DFT results

Calculations on Rh2O3(II)-type In2O3 (applied [001]–[010] shear of +1.2%) with DFT (PBEsol) yield an energy relative to the unstrained cell of 0.336 meV/atom and a shear stress of 0.713 GPa.

Calculations on Li [I4/mmm] with DFT (r2SCAN) yield a density of states within about 0.4 eV of the Fermi level of 0.441 states/eV per atom, a shear modulus (Hill average) of 4.24 GPa, a Young's modulus (Hill average) of 11.48 GPa, an elastic constant C11 of 27.23 GPa, an elastic constant C12 of 1.51 GPa and an elastic constant C13 of 10.57 GPa. In experiments on Li (Im-3m), the shear modulus is 4.22 GPa. In experiments on Li (bcc, Im-3m), the Young's modulus is 11.5 GPa.

With MACE-MPA-0 (machine-learned potential), we obtain for VFe4AlSi2 [R3m] (R3m order with 25% unlike pairs) a transverse speed of sound in a polycrystal of 4.204 km/s and an elastic Debye temperature of 629.8 K.

Calculations on Sc3Hf2N4 [R-3m] (-1% axial strain in the [0001] direction) with DFT (r2SCAN) yield a density of states within about 0.2 eV of the Fermi level of 0.317 states/eV per atom, an energy relative to the unstrained cell of 1.205 meV/atom and a uniaxial stress, positive in tension of -3.084 GPa.

With r2SCAN+D3(BJ), we obtain for C4H5BrN2O [P-1] (at 1 GPa) (remark: doubtful) an electron effective mass of 3.18 m_e.

With DFT (PBEsol), we obtain for Sn5Pb2Si3 [Imm2] (-0.5% (001) biaxial strain) a calculated band gap of 0.00 eV.

Calculations on HfZrPt2AlBi [I-4] (-1% axial strain in the [001] direction) with DFT (PBEsol) yield a calculated smallest direct gap of 0.884 eV.

With HSE06+BSE, we obtain for NaSr4Ta3O12 [Im-3m] a binding energy of the lowest direct exciton of 1.004 eV, an energy of the lowest bright exciton of 3.942 eV and a refractive index at 589 nm with excitons of 2.095.

Calculations on NaZnSb [P4/nmm] (+3% (001) biaxial strain) with MACE-MPA-0 (machine-learned potential) yield a volume of 26.3 Å³/atom. In experiments on unstrained NaZnSb (P4/nmm), the volume is 24.61 Å³/atom (diffraction).

With DFT (PBEsol), we obtain for Ti4Ru3 [R-3] (on the lattice of Ti4Co3) a density of states within about 0.4 eV of the Fermi level of 0.641 states/eV per atom.

With vdW-DF-cx, we obtain for BaSrRhH5 [Imm2] an electron effective mass of 0.66 m_e.

With DFT (PBEsol), we obtain for CoIrSi4 [P4/mmm] a lowest optical phonon at the zone centre (negative if imaginary) of 135.9 cm⁻¹.